Computed values

* orthorhombic CuNiO2 in #47, superlattice with 1/1 periodicity: WC volume 10.1 Å³/atom
* CaRhO in P42/mmc: DFT-r2SCAN volume 15.5 Å³/atom
* YLuGe2 in Pmma, 1 + 1 superlattice: SevenNet-0 (machine-learned potential) volume 22.3 Å³/atom
* orthorhombic Y6PdPtZn4 in #47, superlattice with 2/2 periodicity: DFT-r2SCAN volume 22.1 Å³/atom
* Rb2ZrI3Br3 in R-3m, 2 + 2 superlattice: DFT-PBEsol volume 38.1 Å³/atom
* tetragonal MgAgHf2Zr2Pd2 in #99, superlattice with 1/1 periodicity: PET-MAD-S 1.6 (machine-learned potential) volume 19.6 Å³/atom
* L12 TiPt3 in #221: DFT-PBEsol volume 14.8 Å³/atom; vs measured: volume = 14.80 Å³/atom (diffraction)
* rhombohedral NbSeS in #160, superlattice with 1/1 periodicity: r2SCAN+D3(BJ) volume 21.0 Å³/atom
* orthorhombic CuAgSc2S4 in #17, superlattice with 2/2 periodicity: DFT-HSE06 volume 22.7 Å³/atom
* monoclinic LaFeC2 in #9: DFT-PBEsol volume 13.2 Å³/atom
* orthorhombic Sn3SSeTe in #44: DFT-r2SCAN volume 28.7 Å³/atom
* tetragonal ZrRu2Ge2 in #139: DFT-PBEsol volume 16.4 Å³/atom
* Hf2CuPd in P21/m, 4 + 4 superlattice: PET-OMAD-S (machine-learned potential) volume 17.1 Å³/atom
* HfCu3 in Pm-3m: DFT-r2SCAN volume 14.4 Å³/atom
* monoclinic LaCN2Cl in #11: SevenNet-0 (machine-learned potential) volume 16.3 Å³/atom; vs measured: volume = 15.92 Å³/atom (diffraction)
* Si2Ge2N4SO in Cm, 2 + 2 superlattice: DFT-HSE06 volume 13.3 Å³/atom